We ran HSE03 on a film, in (110) orientation, of ordered Zn0.5Cd0.5O (roughly 9 Å in thickness, a {100} face of the cubic parent, outermost cadmium substituted with calcium) and found that its calculated band gap is 1.40 eV.
We ran MACE-MPA-0 (machine-learned potential) on the (010) surface of TiTaNbC3 in Imm2 (8.9 Å film) and found that its surface energy is 1.94 J/m2.
We ran MS2 on a neutral Be vacancy in antifluorite diberyllium boride (supercell size: 48 atoms) and found that its density of states within about 0.4 eV of the Fermi level is 0.249 states/eV per atom.
We ran MACE-MPA-0 (machine-learned potential) on the (111) surface of Na2Te in Fm-3m (16.4 Å film) and found that its surface energy is 0.21 J/m2.
When monoclinic Br4 Nb2 S3 Se1 in Cm, no. 8 is calculated with PBE+D3(BJ), the electron effective mass is 1.29 m_e.
When Ge replacing As in tetragonal ordered Cu2Sb0.5As0.5 in P4mm, no. 99 (1 out of 4) is calculated with optB88-vdW (remark: doubtful: it includes the strain energy of another functional's geometry), the substitution energy is 0.04 eV.
We ran r2SCAN on the (10-10) face of hexagonal Al1 Ni1 Y1 in P-62m, no. 189 (18.1 Å thick film) and found that its density of states within about 0.2 eV of the Fermi level is 0.767 states/eV per atom.
We ran LDA on a film, in (110) orientation, of Ru2 Ta1 Ti1 (thickness: approx. 9 Å) and found that its density of states within about 0.2 eV of the Fermi level is 0.738 states/eV per atom.
We ran RPBE on a neutral Cu-on-Zn antisite in NiCu2Zn in P4/mmm (under -1.6% of biaxial strain in the (001) plane, 32-atom cell) and found that its density of states within about 0.4 eV of the Fermi level is 0.299 states/eV per atom.
We ran rVV10 on a sheet of Ge2SSe in P21/m (1 layer) and found that its formation energy is -0.21 eV/atom.
We ran r2SCAN+D3(BJ)-ATM on the (110) surface of HfSiO4 in I41/amd (4.7 Å film) and found that its surface energy is 1.64 J/m2.
We ran PBE on As replacing P in orthorhombic ordered Ta0.5Nb0.5P in Imm2, no. 44 (25% As-doped) and found that its density of states within about 0.4 eV of the Fermi level is 0.242 states/eV per atom.
When a neutral Zr-on-Nb antisite in orthorhombic N3 Nb1 Ti1 Zr1 in Imm2, no. 44 (supercell size: 30 atoms) is calculated with r2SCAN, the density of states within about 0.4 eV of the Fermi level is 0.376 states/eV per atom.
We ran LDA on the (110) face of MoSi2-type FeAl2 (4.2 Å thick film) (remark: doubtful: it includes the strain energy of another functional's geometry) and found that its surface energy is 2.22 J/m2.
We ran r2SCAN on Sn2SeS in P4/mmm and found that its highest zone-centre vibration of the computed cell is 96.78 cm⁻¹.
Experimentally, NiSi (Pnma) has a volume of 12.15 Å³/atom (diffraction). We ran SevenNet-l3i5 (machine-learned potential) on MnP-type nickel monosilicide in Pnma, no. 62 and found that its volume is 12.2 Å³/atom.
When a sheet of InSb in P4/nmm (1 layer) is calculated with PBE+D3(BJ), the mean distance to the nearest neighbour is 2.969 Å, the height between the outermost atoms is 3.763 Å and the lattice constant a is 4.592 Å.
We ran LDA on the (100) surface of CaPd2Si2 in I4/mmm (4.2 Å film) (remark: doubtful) and found that its density of states within about 0.2 eV of the Fermi level is 0.658 states/eV per atom.
We ran r2SCAN on Zr5Te4 in I4/m and found that its formation energy is -0.97 eV/atom.
We ran MS2 on a 2D form of trigonal PtS2 (platinum(IV) sulfide) in P-3m1, no. 164 (N = 4 layers) and found that its electron affinity is 4.83 eV.
When Rb3Ge3Br2ClI6 in Cm is calculated with HSE06@PBE, the calculated band gap is 0.97 eV.
We ran PBEsol on a film, in (111) orientation, of In3 Sc1 (t ≈ 13 Å, outermost In atoms replaced with Al) and found that its mean distance to the nearest neighbour is 3.048 Å, its height between the outermost atoms is 10.21 Å and its distance from a replaced site to the nearest atom of the rest of the film is 3.054 Å.
We ran PBE+D3(BJ) on tetragonal C1 Pb2 Se2 in I-4m2, no. 119 and found that its density of states within about 0.4 eV of the Fermi level is 0.286 states/eV per atom.
When a neutral As-on-Ge antisite (site 1 of 2) in a sheet of GeAsSe (24-atom cell) is calculated with PBEsol, the work function is 4.36 eV.